Computed values

Q: What does r²SCAN give for FLa$_2$NSe [I$\bar{4}$m2] (remark: without LO-TO splitting)?
A: The top zone-centre optical mode is 452 cm^-1.

Q: What does r²SCAN give for pyrite-type ruthenium disulphide (remark: without LO-TO splitting)?
A: The top zone-centre optical mode is 430 cm^-1.

Q: What does r2SCAN+rVV10 give for AlBe$_7$F$_{30}$K$_8$Li$_5$ [Pmm2] (remark: without LO-TO splitting)?
A: The top zone-centre optical mode is 941 cm^-1.

Q: What does r²SCAN give for CaHF [F-43m] (remark: without LO-TO splitting)?
A: The top zone-centre optical mode is 922 cm^-1.

Q: What does r2SCAN+rVV10 give for N$_3$NaTh$_2$ [Immm] (remark: without LO-TO splitting)?
A: The top zone-centre optical mode is 517 cm^-1.

Q: What does r2SCAN+D4 give for LaOBr [P4/nmm] (remark: without LO-TO splitting)?
A: The top zone-centre optical mode is 453 cm^-1.

Task: estimate the r²SCAN result for rhombohedral perovskite potassium niobium oxide (remark: without LO-TO splitting).
Answer: top zone-centre optical mode 591 cm^-1
In the lab, it shows a highest zone-centre phonon of 600 cm⁻¹ (A1(TO) frequency).

Task: estimate the r2SCAN+rVV10 result for Br$_6$CaPb$_2$ [P$\bar{6}$2m] (remark: without LO-TO splitting).
Answer: top zone-centre optical mode 176 cm^-1

Task: estimate the r2SCAN+rVV10 result for Br$_6$CuRb$_2$Rh [P$\bar{3}$m1] (remark: without LO-TO splitting).
Answer: top zone-centre optical mode 237 cm^-1

Task: estimate the r2SCAN+rVV10 result for GaSbTeZn [R3m] (remark: without LO-TO splitting).
Answer: top zone-centre optical mode 228 cm^-1

Task: estimate the r²SCAN result for Na2HgO2 [I4/mmm] (remark: without LO-TO splitting).
Answer: top zone-centre optical mode 632 cm^-1

Task: estimate the r2SCAN+rVV10 result for NaYS2 [R-3m] (remark: without LO-TO splitting).
Answer: top zone-centre optical mode 281 cm^-1
In the lab, NaYS2 (R-3m) shows a highest zone-centre phonon of 279 cm⁻¹ (powder, Raman).